Formula  Space group  Case  experiment  Theory  Remark  Result
LiAu2As2  I4/mmm  on the lattice of LiAu2P2  -  DFT-PBEsol  -  calculated band gap 0.00 eV
Pt  Fm-3m  -  volume = 15.09 Å³/atom (diffraction)  DFT-PBE  -  volume 15.6 Å³ per atom
AgRbI2  P-3m1, no. 164  at p = 4 GPa  -  WC  -  calculated band gap 2.48 eV
InPd2Sb  Pmma, no. 51  -  -  DFT-r2SCAN  doubtful: it includes the strain energy of another functional's geometry  formation energy -0.42 eV per atom